First-principles data

- sphalerite (zinc sulfide): HSE06+D3 (remark: without LO-TO splitting) highest zone-center phonon frequency 289 cm⁻¹ [experiment: highest zone-centre phonon 277.5 cm⁻¹ (16 K, Raman scattering)]
- magnesium ferrite (Imma, orthorhombic): RPBE (remark: without LO-TO splitting) highest zone-center phonon frequency 590 cm⁻¹
- 2H-WSe2 (P63/mmc): rev-vdW-DF2 (remark: without LO-TO splitting) highest zone-center phonon frequency 300 cm⁻¹ [experiment: highest zone-centre phonon 310 cm⁻¹ (resonant Raman scattering)]
- chalcopyrite copper indium sulfide (I-42d, tetragonal): revTPSS (remark: without LO-TO splitting) highest zone-center phonon frequency 310 cm⁻¹ [experiment: highest zone-centre phonon 328 cm⁻¹ (infrared spectroscopy)]
- lanthanum hafnate pyrochlore: rVV10 (remark: without LO-TO splitting) highest zone-center phonon frequency 735 cm⁻¹ [experiment: highest zone-centre phonon 755 cm⁻¹ (pyrochlore, powder, highest Raman-active mode, F2g, Raman spectroscopy)]
- Mg3Al2Si3O12 garnet: AM05 (remark: without LO-TO splitting) highest zone-center phonon frequency 1040 cm⁻¹
- anatase (titanium dioxide): vdW-DF3-opt2 (remark: without LO-TO splitting) highest zone-center phonon frequency 614 cm⁻¹ [experiment: highest zone-centre phonon 639 cm⁻¹ (anatase, powder, Raman)]
- spinel CdCr2O4 (Fd-3m): r2SCANh (remark: without LO-TO splitting) highest zone-center phonon frequency 708 cm⁻¹ [experiment: highest zone-centre phonon 647 cm⁻¹ (cubic spinel, single crystal, 290 K, Raman scattering)]
- calomel (mercurous chloride): BEEF-vdW (remark: without LO-TO splitting) highest zone-center phonon frequency 262 cm⁻¹ [experiment: highest zone-centre phonon 279 cm⁻¹ (Raman and infrared spectroscopy)]
- zero-dimensional perovskite tetracesium lead hexabromide: RPBE (remark: without LO-TO splitting) highest zone-center phonon frequency 108 cm⁻¹ [experiment: Cs4PbBr6 (R-3c): highest zone-centre phonon 126 cm⁻¹ (film, Raman spectroscopy)]
- silicon pyrophosphate (Pa-3, cubic): HSE06 (remark: without LO-TO splitting) highest zone-center phonon frequency 1378 cm⁻¹ [experiment: highest zone-centre phonon 1234 cm⁻¹ (cubic, polycrystal, Ag mode, Raman spectroscopy)]
- stibnite (antimony trisulfide): BEEF-vdW (remark: without LO-TO splitting) highest zone-center phonon frequency 331 cm⁻¹
- orthorhombic YFeO3 (Pnma): r2SCAN+U (remark: without LO-TO splitting) highest zone-center phonon frequency 650 cm⁻¹
- B1 potassium iodide: PBE0 (remark: without LO-TO splitting) highest zone-center phonon frequency 91 cm⁻¹ [experiment: KI (Fm-3m): highest zone-centre phonon 101 cm⁻¹ (film, far-infrared transmission)]
- YbVO4 (I41/amd): PBE (remark: without LO-TO splitting) highest zone-center phonon frequency 866 cm⁻¹ [experiment: highest zone-centre phonon 898 cm⁻¹ (Raman)]
- Sn4As3 (R-3m): r2SCAN (remark: without LO-TO splitting) highest zone-center phonon frequency 171 cm⁻¹ [experiment: Sn4As3 (R3m): highest zone-centre phonon 178 cm⁻¹ (single crystal, polarized Raman)]